HSE06 hybrid DFT predicts that the (110) surface plane of tetragonal TiRh5Ga4 (space group P4/mmm) (8.3-Å-thick slab) has a WF of 4.72 eV.

HSE06 hybrid DFT gives a neutral missing Cu atom in orthorhombic CsCuBr3 (space group C222_1) (40-site supercell) a theoretical largest eigenvalue gap in the neighborhood of the Fermi level of 0.471 eV and a highest spin magnetic moment among all atomic sites of 0.587 Bohr magnetons. Experimentally, undoped CsCuBr3 (orthorhombic, face-sharing octahedral dimers, C2221) has a band gap of 1.8 eV (powder, 300 K, diffuse reflectance UV-Vis).

DFT (PBEsol) gives Nb substituting for Ta in trigonal Ta2WN3 (space group P31m) (sublattice concentration 1/12) (remark: doubtful: the cell's symmetry or starting geometry may have kept it from a lower structure) a mean density of states in a window of roughly ±0.4 eV centred on E_F of 0.509 states/eV per atom.

PET-OMAD-S (machine-learned potential) predicts that the (010) surface plane of monoclinic La6NSe3S2 (space group C2/m) (6.1-Å-thick slab) has a surface energy σ of 0.77 J m-2.

vdW-DF gives monoclinic BaSrBi4O12 (space group C2/m) a theoretical band gap of 1.33 eV.

HSE12s predicts that monoclinic Sr2ScZrO6 (space group C2/m) has a mean density of states in a window of roughly ±0.4 eV centred on E_F of 0.666 states/eV per atom.

DFT (PBEsol) predicts that orthorhombic Nb2MoSiGe (space group Pmc2_1) has a cell volume per atom of 15.5 Å^3/atom.

r2SCAN+rVV10 gives As substituting for S (site 1 of 4) in triclinic Tl3Cu3Ta2S8 (space group P1) (sublattice concentration 1/16) a substitution energy E_sub of 2.21 eV.

SOGGA gives the (100) surface plane of tetragonal Cs2TlCl5 (space group I4mm) (15.4-Å-thick slab) (remark: doubtful: it includes the strain energy of another functional's geometry) a surface energy σ of 0.09 J m-2.

r2SCAN meta-GGA predicts that orthorhombic Pt3Cu5 (space group Cmmm) has a mean density of states in a window of roughly ±0.4 eV centred on E_F of 0.647 states/eV per atom.

r2SCAN meta-GGA gives the (010) surface plane of orthorhombic SrHOI (space group Pnma) (10.5-Å-thick slab) a surface energy σ of 0.49 J m-2.

optPBE-vdW predicts that the (110) surface plane of monoclinic Pd8Zn2Sb (space group C2/m) (11.6-Å-thick slab) has a mean density of states in a window of roughly ±0.2 eV centred on E_F of 0.499 states/eV per atom.